Task: estimate the LDA result for Ga$_{4}$In$_{4}$P$_{5}$As$_{3}$ (Cm) (Cm-ordered, unlike-pair fraction 50%).
Answer: mean atomic volume 23.4 Å³/atom

Q: What does PBEsol give for CaAgGaSb2 (P3m1) (-1% biaxial strain in the (0001) plane)?
A: The D(E) averaged from about 0.2 eV below to about 0.2 eV above E$_{F}$ is 0.283 states/eV per atom, the elastic strain energy is 1.488 meV/atom and the mean in-plane stress σ$_{∥}$ (positive = tensile) is -0.833 GPa.

In experiments on CsSnI2Br (alloy, Pm-3m), the band gap is 1.37 eV (film, optical absorption onset).
Q: What does PBEsol give for CsSnI2Br perovskite (P4/mmm) (-1% uniaxial strain along [100]) (remark: doubtful: the gap is so narrow that the bands may be crossed or inverted)?
A: The calculated minimum direct energy gap is 0.023 eV.

Task: estimate the PBEsol result for Sr$_{2}$Cs$_{2}$Cl$_{3}$Br$_{3}$ (P-4m2).
Answer: mean atomic volume 38.4 Å³/atom

Task: estimate the rigid-ion Morse (force field) result for Mg5Zn2O7 (C2/m) (-1.5% biaxial strain in the (100) plane).
Answer: mean atomic volume 9.2 Å³/atom

Task: estimate the r²SCAN result for Nb$_{2}$SrBaO$_{6}$ (P4/mmm).
Answer: lattice parameter a 4.069 Å, cell parameter along the c axis 8.136 Å, calculated density 6.247 g cm⁻³ and average nearest-neighbour interatomic distance 2.193 Å

Q: What does r²SCAN+rVV10 give for MoSeTe (P3m1) (under 2 GPa pressure)?
A: The density of states at the Fermi level is 0.268 states/eV per atom and the average Fermi velocity is 3.335 10⁵ m/s.

Q: What does r²SCAN give for Pb5STe4 (I4/mmm)?
A: The CBM effective mass is 0.23 mₑ.

Task: estimate the MACE-MPA-0 (machine-learned potential) result for AlInCdO$_{4}$ (R3m) (ε_[0001] = -1%, uniaxial).
Answer: mean atomic volume 12.7 Å³/atom

Task: estimate the revPBE result for MgGaInO$_{4}$ (R3m) (remark: doubtful: it includes the strain energy of another functional's geometry).
Answer: heat of formation -1.85 eV/atom

Q: What does PBEsol give for tetragonal perovskite ZrSrO$_{3}$?
A: The relative energy E$_{rel}$ (reference: Imma structure) is 5.43 meV/atom.

Task: estimate the SevenNet-0 (machine-learned potential) result for TiSiC$_{2}$ (P3m1).
Answer: lowest zone-center optical phonon frequency (negative if imaginary) 75.57 cm⁻¹